Simulation summary

Q: What does PET-OMat-S (machine-learned potential) give for AuAg [Pm-3m, cubic]?
A: The volume is 18.0 Å3/atom.

Q: What does rigid-ion Morse (force field) give for MgSiO₃ [C2/m, monoclinic] (ε_biax = -3% in the (100) plane) (remark: without LO-TO splitting)?
A: The highest-frequency Γ mode without LO–TO splitting is 967 cm^-1.
Experiment gives unstrained MgSiO3 (R-3) a highest zone-centre phonon of 802 cm⁻¹ (powder, 293 K, Raman spectroscopy).

Task: estimate the PBEsol result for SnSi₂GeO₈ [P-4m2, tetragonal].
Answer: volume 20.8 Å3/atom

Q: What does PET-MAD-S 1.6+D3(BJ) (machine-learned potential) give for Ga2SeS [P63mc] (-0.5% biaxial strain in the (0001) plane)?
A: The volume is 22.7 Å3/atom.

Q: What does PET-OMat-S (machine-learned potential) give for Ti₂CoCu [P4/mmm, tetragonal]?
A: The C44 is 37.69 GPa, the Poisson's ratio ν_H in the Hill approximation is 0.409, the polycrystalline P-wave velocity is 5.204 km/s, the transverse sound velocity v_t of the polycrystalline aggregate is 2.038 km/s and the Debye temperature from elastic constants is 286.6 K.

Task: estimate the LDA result for NbWO₄ [Cmmm, orthorhombic] (ε_biax = +2.4% in the (001) plane).
Answer: mean density of states in a window of roughly ±0.2 eV centred on E_F 0.490 states/eV per atom

Task: estimate the PBEsol result for LaHfNO₂ [Pmma, orthorhombic] (9 GPa).
Answer: m_h* (harmonic average over directions) 0.565 m_e

Q: What does PET-OMat-S (machine-learned potential) give for SiGe [C2/m] (+1.5% biaxial strain in the (100) plane)?
A: The energy relative to the unstrained structure is 5.129 meV/atom and the average of the two in-plane principal stresses (tension taken as positive) is 2.432 GPa.